Computed values

CuPdO2 [Pmmm], temperature: 300
functional: Boltzmann equation in PET-MAD, on a structure that the potential relaxed and DFT didn't
off-diagonal share of the lattice thermal conductivity at 300 K in an MLIP-based BTE calculation: 0.30 %
four-phonon scattering rate normalized to the total rate for heat-carrying phonons at 300 K (BTE with MLP force constants): 8.0 %
MLIP-BTE mean free path Λ_50 at 50% thermal conductivity accumulation at 300 K: 73.0 nm
lattice thermal conductivity along the a axis at 300 K from the Boltzmann transport equation with a machine learning interatomic potential: 32.57 W m⁻¹ K⁻¹
lattice thermal conductivity along the b axis at 300 K from the Boltzmann transport equation with a machine-learning potential: 59.02 W m⁻¹ K⁻¹
c-axis lattice thermal conductivity at 300 K from the Boltzmann transport equation with a machine-learned potential: 35.10 W m⁻¹ K⁻¹

TiWO5 [P21/c]
functional: r²SCAN+U
enthalpy of formation: -2.64 eV/atom

Li4CdZnS4 [P-42m]
functional: r²SCANh
calculated E_gap: 3.55 eV

AlRe3O12 [R3]
functional: r²SCANh
calculated E_gap: 5.47 eV

Mg5Ga6O14 [P-1]
functional: HSEsol
enthalpy of formation: -2.39 eV/atom

TiGe2 [P6222]
functional: r²SCAN
average volume per atom: 15.8 A^3/atom
experiment: TiGe2 (Fddd): volume 15.97 Å³/atom (diffraction)

Mg8GeSb [P4mm], spin-orbit: if heavy
functional: Ziman's formula (on r²SCAN's electron-phonon coupling, with PBEsol's spin-orbit correction)
relative increase in electron-phonon resistivity with temperature at 300 K in r²SCAN (spin-orbit correction included, if any): 0.368 % per K

WN2H [P3m1]
functional: r²SCAN, from the optical spectrum
free-carrier plasma energy: 3.32 eV

Pb2Al2O5 [Pbcn]
functional: HSE06
average volume per atom: 15.9 A^3/atom

Co2Be9Al [P-4m2]
functional: r²SCAN
average volume per atom: 8.4 A^3/atom

MgGa2As2S4 [R-3m]
functional: r²SCAN+rVV10
G: 22 GPa
Young's modulus (Y): 55 GPa

Zn3MnO4 [Pmn21], temperature: 300
functional: Boltzmann equation in r²SCAN+U
remark: without scattering by spins
mean phonon thermal conductivity κ_ph at 300 K calculated using r2SCAN with a Hubbard U correction: 27.6 W m⁻¹ K⁻¹
κ_lat along the lowest-conductivity axis (T = 300 K, BTE, r²SCAN+U): 26.77 W m⁻¹ K⁻¹
ratio of maximum to minimum directional lattice thermal conductivity at 300 K from the Boltzmann transport equation with r2SCAN+U: 1.08

Rh5Si3 (101) [Pbam]
functional: r²SCAN
E_vac − E_F: 4.39 eV

WBO3 [R-3c], double counting: following, kelvin: 600
functional: r²SCAN+DMFT at 600 K
relative DMFT spectral weight of the magnetic ions at the poorer gap edge (taken as 0 for no gap or a gap set by a wide band): 86 %

K7WMo7O24 [R3m]
functional: r²SCAN
magnetic moment per atom: 0.00 μ_B/atom

AlGeSe [R-3m]
functional: HSE06 with spin-orbit coupling
ΔE_g (smallest vertical gap minus band gap, HSE06 with SOC): 0.06 eV
decrease in the HSE06 bandgap on including SOC: 0.11 eV